Ta₃AgAu₂ in C2/m by RPA@r2SCAN (remark: doubtful: it includes the strain energy of another functional's geometry) → energy of mixing from TaAu and TaAg in the P4/mmm structure -23.10 meV/atom
Li₂TlAsSe₄ in I4̄2m by hybrid DFT (HSE06) → formation energy -0.67 eV per atom
tin ditelluride in P3̄m1 by rVV10 → formation energy -0.12 eV per atom
YGaSe₂ in Pm, with the lattice vectors of LaGaSe₂ by HISS → calculated smallest direct gap 1.478 eV
AgZn5 in P-62m by DFT (PBEsol) → bulk modulus 104 GPa
Mg₃HfZr₂Ir₃Al₃ in Imm2 by hybrid DFT (HSE06) → calculated band gap 1.48 eV
Ca₃GaO in Pm3̄m, ε_biax = -1.6% in the (001) plane by r2SCAN+rVV10 → calculated band gap 0.00 eV
AgIn2Ga3S4Se4 in P2 by PET-OMat-S (machine-learned potential) → shear modulus (Hill average) 16.68 GPa, Young's modulus (Hill average) 42.62 GPa, highest zone-centre vibration of the computed cell 317.1 cm⁻¹, energy of mixing from AgIn5S4Se4 and AgGa5S4Se4 in the P-42m structure 8.294 meV/atom, Poisson's ratio (Hill average) 0.277, longitudinal speed of sound in a polycrystal 3.452 km/s
CdMgZnSSe₂ in Cc, under uniaxial strain of -1.5% in the [010] direction by MACE-MPA-0 (machine-learned potential) → volume 25.5 Å³ per atom
Zn₂OSe in P3m1, under 1 GPa pressure by DFT (r2SCAN) → lattice constant a 3.611 Å, lattice constant c 5.920 Å, density 5.606 g/cm³, mean distance to the nearest neighbour 2.092 Å, mean distance from the Zn site to its first shell of neighbours 2.087 Å
wurtzite zinc monosulfide, shear strain of +2.25% between the [0001] and [11̄00] directions by DFT (PBEsol) (remark: without LO-TO splitting) → highest zone-center phonon frequency 337 cm⁻¹ [observed: unstrained ZnS (F-43m): highest zone-centre phonon = 278 cm⁻¹ (at 16 K, by Raman scattering)]
chalcopyrite silver indium ditelluride, under 1.5 GPa pressure by DFT (PBEsol) (remark: without LO-TO splitting) → highest zone-center phonon frequency 174 cm⁻¹ [observed: AgInTe2 (I-42d) at ambient pressure: highest zone-centre phonon = 168 cm⁻¹ (far-infrared reflectivity)]
Mo in Im-3m, -0.5% uniaxial strain along [110] by spline MEAM (force field) → volume 15.9 Å³ per atom [observed: unstrained Mo (Im-3m): volume = 15.58 Å³/atom (diffraction)]
Zr4AuZn3 in P4/mmm by DFT (PBEsol) → calculated band gap 0.00 eV
RhScAl2S6 in R-3 by hybrid DFT (HSE06) → mean electron effective mass 0.79 electron masses
ordered W₀.₃₇₅Mo₀.₆₂₅ in P4mm by DFT (PBEsol) → volume 15.5 Å³ per atom
NaMnO2 in P2/c by DFT (PBEsol) → volume 10.6 Å³ per atom [observed: NaMnO2 (C2/m): volume = 10.70 Å³/atom (diffraction)]
RbKPdBrCl₃ in Pm by PET-MAD-S 1.6 (machine-learned potential) → bulk modulus 14 GPa
Ba₂SrCu₃O₆ in C2/m, ε_biax = +0.8% in the (100) plane by hybrid DFT (HSE06) → calculated band gap 0.00 eV
TlInCl3 in R3, +0.75% biaxial strain in the (0001) plane by DFT (PBEsol) → strain normal to the (0001) plane -1.537 %
fluorite-type cobalt disilicide in Fm3̄m, shear strain of +6.75% between the [110] and [001] directions by PBEsol+DMFT → largest lasting moment of a d shell in the paramagnet 0.061 μB, largest instantaneous moment of a d shell 1.271 μB, mass enhancement of the quasiparticles 1.102
ScMg3AlO6 in R3m by hybrid DFT (HSE06) → calculated smallest direct gap 5.442 eV, hole mass (harmonic mean over directions) 1.270 m_e
FrLuTe2 in P63/mmc by HISS → lowest optical phonon at the zone centre (negative if imaginary) 25.10 cm⁻¹
Sc₂ZnGeO₆ in R3 by vdW-DF3-opt1 → mean electron effective mass 0.50 electron masses